First-principles data

Task: estimate the PBE result for a neutral N-on-C antisite in Hf4CN3 (space group Pm-3m) (32-atom cell).
Answer: density of states within about 0.4 eV of the Fermi level 0.292 states/eV per atom

Task: estimate the PBE result for ZrTiN2 (space group R-3m, No. 166).
Answer: density of states within about 0.4 eV of the Fermi level 0.413 states/eV per atom

Task: estimate the LDA result for the neutral arsenic vacancy (V_As) in CaCo2As2 (space group I4/mmm, No. 139) (25-atom simulation cell).
Answer: density of states within about 0.4 eV of the Fermi level 0.821 states/eV per atom, spin polarisation near the Fermi level 4.21 %, net spin moment of the cell 2.885 μB and largest spin moment on one atom 0.389 μB

Task: estimate the PBEsol result for ZrHfTi2N4 (space group C2/m, No. 12).
Answer: density of states within about 0.4 eV of the Fermi level 0.381 states/eV per atom and energy of mixing from ZrTi3N4 and ZrHf3N4 in the C2/m structure 10.22 meV/atom

Q: What does TPSS give for a neutral C interstitial in ReBiO4 (space group Cmcm) (24-atom cell) (remark: doubtful: the average over energy may be far from the value at the Fermi level itself, and can even change the other way)?
A: The density of states within about 0.4 eV of the Fermi level is 0.148 states/eV per atom.

Q: What does r2SCAN give for Cd substituting for Al (next to 6 Ni) in PtNi2CuAl6 (space group P3m1) (1 in 18)?
A: The density of states within about 0.4 eV of the Fermi level is 0.240 states/eV per atom.

Q: What does PBEsol give for Pb substituting for Au in AuSbTe2 (space group R3m) (1 in 7)?
A: The density of states within about 0.4 eV of the Fermi level is 0.539 states/eV per atom.

Task: estimate the r2SCAN+rVV10 result for lanthanum replacing strontium (La_Sr) in SrPd5 (space group P6/mmm, No. 191) (with 25% lanthanum).
Answer: density of states within about 0.4 eV of the Fermi level 0.790 states/eV per atom

Q: What does optB88-vdW give for TiAu4 (space group I4/m) (remark: doubtful)?
A: The density of states within about 0.4 eV of the Fermi level is 0.483 states/eV per atom.

Task: estimate the BLYP result for TiWCP (space group R3m).
Answer: density of states within about 0.4 eV of the Fermi level 0.497 states/eV per atom

Q: What does r2SCAN give for the neutral platinum vacancy (V_Pt) (site 3 of 3) in Pt3SSe5 (space group P3m1, No. 156) (36-atom simulation cell)?
A: The density of states within about 0.4 eV of the Fermi level is 0.312 states/eV per atom.

Task: estimate the PBE result for LuFe2 (space group Fd-3m).
Answer: density of states within about 0.4 eV of the Fermi level 0.856 states/eV per atom, spin polarisation near the Fermi level -4.28 % and largest spin moment on one atom 1.822 μB
Experimentally, LuFe2 (Fd-3m) has an ordered moment of 1.7 μB (C15 cubic Laves, for Fe, neutron diffraction).

Task: estimate the revPBE+D3(BJ) result for CaCd3Ge (space group P4/nmm).
Answer: density of states within about 0.4 eV of the Fermi level 0.404 states/eV per atom

Q: What does PBEsol give for Cu substituting for Co in CoNi2Al3 (space group P-3m1) (1 in 6)?
A: The density of states within about 0.4 eV of the Fermi level is 0.525 states/eV per atom.

Q: What does LDA give for the neutral barium vacancy (V_Ba) in tetragonal BaFe2As2 (space group I4/mmm, No. 139) (25-atom simulation cell) (remark: doubtful)?
A: The density of states within about 0.4 eV of the Fermi level is 0.870 states/eV per atom.

Task: estimate the LAK result for gallium replacing silicon (Ga_Si) (next to 2 Ge, 1 Pd and 5 Pt) in Pt3PdGeSi3 (space group Pm, No. 6) (with 16.7% gallium).
Answer: density of states within about 0.4 eV of the Fermi level 0.235 states/eV per atom